Computed values

Crystal	Space group	Case	Functional	Remark	Result	experimental value
cubic ThLa3	No. 221	-	r2SCAN+rVV10	-	theoretical E_gap 0.00 eV	-
rock-salt gallium mononitride	No. 225	-	hybrid DFT (HSE06)	-	theoretical minimum direct energy gap 4.23 eV; mass density 7.46 g/cm3; ΔE vs. competing phases 476 meV/atom	GaN (2H, P63mc): band gap = 3.39 eV (direct); GaN (wurtzite, P63mc): density = 6.15 g/cm³
orthorhombic SbI2Cl	No. 71	-	optB88-vdW	-	cell volume per atom 37.8 Å³ per atom	-
trigonal Rb2OTe	No. 157	-	r2SCAN with independent particles and HSE06's gap, at long wavelengths	-	long-wavelength birefringence in the independent-particle approximation 0.046; n(0) (IPA) 1.95	-
hexagonal Hg3Na	No. 194	-	DFT (r2SCAN)	-	net magnetic moment μ 0.00 μB per atom	-
Ra5Ge3	I4/mcm	-	r2SCAN, from the Fermi surface	-	average plasma frequency ω_p 1.70 eV	-
trigonal Pb2BaP2	No. 164	-	r2SCAN, of the electrons alone, at long wavelengths	-	linear birefringence 0.311; index of refraction 3.486	-
defect chalcopyrite cadmium gallium sulfide	-	-	hybrid DFT (HSE06)	-	cell volume per atom 23.1 Å³ per atom	volume = 22.37 Å³/atom (diffraction)
KBaSb	F-43m	-	r2SCAN, of the electrons alone	-	index of refraction 2.351; linear birefringence 0.000	-
Ni3CdInS2	R-3m	-	DFT (PBEsol)	-	resistivity of a square wire of width 8 nm at 300 K 32.8 μΩ-cm	-
Rb2LiAlH6	P-3m1	-	BSE on r2SCAN	-	linear dichroism in Li K-edge XAS 4.1 Mb; Bethe-Salpeter exciton binding energy E_b of the first Li 1s absorption peak 0.1 eV	-
CaY2H4O2	C2/m	-	DFT (r2SCAN)	-	mass density 3.65 g/cm3; cohesive energy per atom 4.67 eV atom⁻¹	-
8H-zinc(II) sulfide	-	-	DFT (r2SCAN)	-	lattice thermal conductivity along the most conductive direction at 300 K (BTE, r2SCAN) 29.04 W m⁻¹ K⁻¹; phonon mean free path at 50% cumulative lattice thermal conductivity at 300 K (BTE, r2SCAN) 300.6 nm; average LTC at 300 K excluding isotope scattering, from r2SCAN Boltzmann transport calculations 29.57 W m⁻¹ K⁻¹; r2SCAN BTE 4ph share of heat-carrying phonon scattering at T = 300 K 17 %	-
cubic ZnAu2Cu	No. 225	-	DFT (r2SCAN)	-	integrated solar absorptance A_sol of an optically flat surface 15 %; −ε_1/ε_2 at 633 nm 8.71; 633 nm reflectivity 95 %; luminous transmittance in daylight (10 nm film) 58 %; polarised reflectance contrast ΔR at 633 nm 0 points; ratio of the second-largest to the largest principal plasma energy 1	-
trigonal caesium aluminium molybdate (CsAlMo2O8)	No. 164	-	hybrid DFT (HSE06)	-	high-frequency dielectric constant ε_∞ 2.65; lowest optical phonon frequency at Γ 23 cm-1; highest Γ-point phonon frequency including LO–TO splitting 1041 cm-1	-
cubic SnRhLi2	No. 216	-	PBEsol with the coupling to phonons	-	electronic specific heat coefficient γ 5.94 mJ/(mol K²)	-
orthorhombic Hg3K2Se4	No. 72	-	r2SCAN+rVV10	-	E_f -0.69 eV atom⁻¹	-
orthorhombic InLi2	No. 63	-	PBEsol with the coupling to phonons	-	electronic specific heat coefficient γ 2.69 mJ/(mol K²)	-
hexagonal LiK4CsSb2	No. 194	gap: G0W0, wavelength: 589, thickness: 50	an independent-particle absorption spectrum (r2SCAN+rVV10, shifted to G0W0's gap)	-	theoretical optical absorption edge minus bandgap 0.18 eV; n at 589 nm 2.83; birefringence at 589 nm 0.237	-
monoclinic molybdenum diarsenide (MoAs2)	No. 12	-	DFT (r2SCAN)	-	mass density 8.02 g/cm3; ΔE vs. competing phases -18 meV/atom; cohesive energy per atom 4.06 eV atom⁻¹; density of states at the Fermi level 0.32 per eV per atom	-
Nb2BAs	P63/mmc	-	DFT (PBEsol)	-	electron-phonon resistivity at 300 K along the direction of highest conductivity 15.54 μΩ-cm; maximum-to-minimum directional resistivity ratio 2.56; phonon-limited electrical resistivity at 77 K from the Ziman formula 2.42 μΩ-cm; temperature coefficient of the phonon-limited resistivity at 300 K 0.43 % per K; Drude relaxation time at 300 K 17.1 fs; plasma frequency (PBEsol) 3.31 eV	-
orthorhombic LuRbF4	No. 63	-	DFT (r2SCAN)	without LO-TO splitting	highest-frequency Γ mode without LO–TO splitting 537 cm-1	-
orthorhombic SnPtSr	No. 62	-	r2SCAN+rVV10	-	cell volume per atom 24.0 Å³ per atom	volume = 23.97 Å³/atom (diffraction)
L12 Ga3Lu	-	-	DFT (r2SCAN)	-	α²F-weighted log-average phonon energy from r2SCAN 12.8 meV; λ_L (clean limit, r2SCAN) 33 nm; ξ_clean (r²SCAN) 362 nm; r2SCAN superconducting gap anisotropy on the Fermi surface 28 %; r2SCAN product λ⟨ω²⟩ of EPC constant and mean square phonon frequency 134 meV²	-